SrCaAu₂Ga₂ (P3̄m1, No. 164), uniaxial strain ε = -1.5% along [11̄00] | SevenNet-0 (machine-learned potential) (remark: without LO-TO splitting) | highest optical phonon frequency at Γ: 179 cm-1
NiCuSb2 (P-3m1) | PBEsol (remark: without LO-TO splitting) | highest optical phonon frequency at Γ: 237 cm-1
In₃Ga₂B₂P₇ (R3m, No. 160) | PET-OMat-S (machine-learned potential) | softest optical mode frequency at q = 0 (negative if unstable): 39.16 cm-1
Cd3Zn5S6Se2 (P3m1) | sX-LDA | theoretical bandgap energy: 1.5 eV
Ti2PtPd (Cmmm) | r2SCAN+rVV10 | formation energy from the elements: -0.8 eV per atom
NbPt₂ (I4/mmm, No. 139) | BLYP | volume: 17 Å3/atom; vs observed: NbPt2 (Immm): volume 15.60 Å³/atom (diffraction)
Ag2B2TeS2Se (C2), +1.2% biaxial strain in the (001) plane | PET-OMAD-S (machine-learned potential) | volume: 18 Å3/atom
Ta₂HfW₅ (P4̄m2, No. 115) | PBEsol+SOC | N(E) within ~0.2 eV of E_F: 0.680 states/eV per atom
CaYTiPt₂ (I4̄m2, No. 119) | PBEsol | softest optical mode frequency at q = 0 (negative if unstable): 73.54 cm-1 | e-ph resistivity at 300 K (I ∥ ab): 58.05 uOhm cm | ρ_c (phonon-limited, 300 K): 65.73 uOhm cm | electron-phonon coupling strength λ: 0.390 | conduction-electron mean free path at 300 K: 3.625 nm
BaAg₂SnS₂Se₂ (C2, No. 5) | PET-OMAD-S (machine-learned potential) | softest optical mode frequency at q = 0 (negative if unstable): 37.33 cm-1
Na₂Li₂SrP₂ (R3̄m, No. 166) | PBEsol | volume: 20 Å3/atom
Ti₄MgC₂P (P6̄m2, No. 187) | BLYP | N(E) within ~0.2 eV of E_F: 0.793 states/eV per atom
Pb₄SSe₂Te (Cmmm, No. 65) | TASK | conduction-band effective mass: 0.17 m_e
Sc2TiO5 (Cmcm) | HSE06 | theoretical bandgap energy: 4.9 eV
RbKNa2SeS (Imm2) | r2SCAN | mean S–neighbor distance (4 nearest neighbors): 2.815 Å
TiAl3-type Pd₃In | r2SCAN-L | N(E) within ~0.2 eV of E_F: 0.397 states/eV per atom | average Fermi velocity: 6.638 10⁵ m/s